DFT results

[HSE06] AgTlSe [Pnma], -2.4% biaxial strain in the (010) plane, other dimensions held: theoretical smallest direct gap = 1.167 eV, E_strain = 8.075 meV/atom, mean in-plane normal stress in the tension-positive convention = -2.317 GPa
[TM] ordered Sc0.5Al0.5N [R3m, no. 160]: theoretical smallest direct gap = 2.647 eV
[PBEsol] Rb2KInBr4 [P2/m], +2% uniaxial strain along [001]: theoretical smallest direct gap = 3.029 eV
[LDA] ordered Na0.5Li0.5ZnI3 [Cm, no. 8]: theoretical smallest direct gap = 2.275 eV
[LDA] elpasolite AgBiBr6Cs2, P = 2 GPa: theoretical smallest direct gap = 2.171 eV; vs experiment: AgBiBr6Cs2 (Fm-3m): smallest direct gap 2.5 eV (film, optical absorption)
[PBEsol] CaSb2S3O [Cm]: theoretical smallest direct gap = 1.516 eV
[vdW-DF-C09] Bi2In2S5O [P1], -2.25% biaxial strain in the (010) plane, other dimensions held: theoretical smallest direct gap = 1.613 eV
[r²SCAN] sodium gold sulfide NaAuS3 [C2/c, no. 15]: theoretical smallest direct gap = 2.084 eV
[evGW0@r2SCAN] AlHSe [P1, no. 1]: theoretical smallest direct gap = 4.377 eV
[AM05] Al4GeHfO10 [Amm2], at 5 GPa: theoretical smallest direct gap = 4.246 eV
[MN15] ordered In0.25Ga0.25Al0.5N [P-42m, no. 111]: theoretical smallest direct gap = 4.822 eV
[HSE06] inverse spinel Mg2O4Sn [Imma, no. 74]: theoretical smallest direct gap = 4.478 eV
[r²SCAN] GeBiO2I [I4mm]: theoretical smallest direct gap = 2.715 eV
[GW (G₀W₀@HSE06)] InPS3Se [P1, no. 1]: theoretical smallest direct gap = 3.946 eV
[DD-r2SCANH+SOC] AlGeTe3 [P-31m]: theoretical smallest direct gap = 1.651 eV
[LDA] Cd4SbAsCl2 [I-4]: theoretical smallest direct gap = 0.367 eV